First-principles data

| compound | symmetry | system | method | remark | highest optical phonon frequency at Γ [cm⁻¹] | experiment |
|---|---|---|---|---|---|---|
| Hf2Ti3VN6 | P-3m1 | - | PET-MAD-S 1.6 (machine-learned potential) | without LO-TO splitting | 602 | - |
| MgSnZn2Te4 | C2/m | on the lattice of CdSnZn2Te4 | PET-MAD-S 1.6 (machine-learned potential) | without LO-TO splitting | 198 | - |
| W4Nb3Mo | Cm, #8 | +1.5% biaxial (001) strain at constant perpendicular cell length | PET-MAD-S 1.6 (machine-learned potential) | without LO-TO splitting | 218 | - |
| V3Fe | Pm-3n, #223 | -1.5% (001) biaxial strain | HSE06 | without LO-TO splitting | 384 | - |
| calcite CaCO3 | R-3c | at 5 GPa | PBEsol | without LO-TO splitting | 1461 | CaCO3 (calcite, R-3c): highest zone-centre phonon 1440 cm⁻¹ (powder, film, micro-Raman) |
| MnCoNi4 | Pmm2, #25 | pressurized to 10 GPa | PBEsol | without LO-TO splitting | 318 | - |
| MgHfIrGa | F-43m, #216 | - | LDA | without LO-TO splitting | 317 | - |
| CaBiSe3 | C2/m, #12 | - | r2SCAN | without LO-TO splitting | 214 | - |
| Ca2ScIO6 | R3, #146 | - | SevenNet-0 (machine-learned potential) | without LO-TO splitting | 637 | - |
| Cd2ZnO3 | Cc, #9 | - | r2SCAN | without LO-TO splitting | 519 | - |
| Y4SiGeS2 | I-4m2 | - | PET-OMat-S (machine-learned potential) | without LO-TO splitting | 285 | - |
| NaLiBe2Sb2 | P-3m1, #164 | ε_[11-20] = +3.6%, uniaxial | HSE06 | without LO-TO splitting | 484 | - |
| ZrTiTe4 | C2/m, #12 | ε_[100] = +1.2%, uniaxial | rVV10 | without LO-TO splitting | 227 | - |
| Cu2S | Cmcm, #63 | - | PBEsol | without LO-TO splitting | 398 | - |
| CsLaPbF6 | P3, #143 | - | SevenNet-0 (machine-learned potential) | without LO-TO splitting | 362 | - |
| Sn2Se | P63/mmc, #194 | - | optB88-vdW | without LO-TO splitting | 136 | - |